First-principles data

formula	symmetry	observed	theory	volume [Å³/atom]
Ca(N3)2 (calcium azide)	No. 70	-	r2SCAN+rVV10	12.9
KSr2Cu2	No. 187	-	r²SCAN	38.7
CaPa2N4	No. 227	-	r²SCAN	17.5
MgGe3Te4	No. 160	-	r²SCAN	27.4
MnFeAl2	P4/mmm	-	r²SCAN	13.4
LiBeP	P4/nmm	volume 13.15 Å³/atom (diffraction)	r2SCAN+rVV10	12.9
Ca4BiSbO	No. 107	-	r²SCAN	26.1
Na2CuAs	No. 63	-	r²SCAN	20.8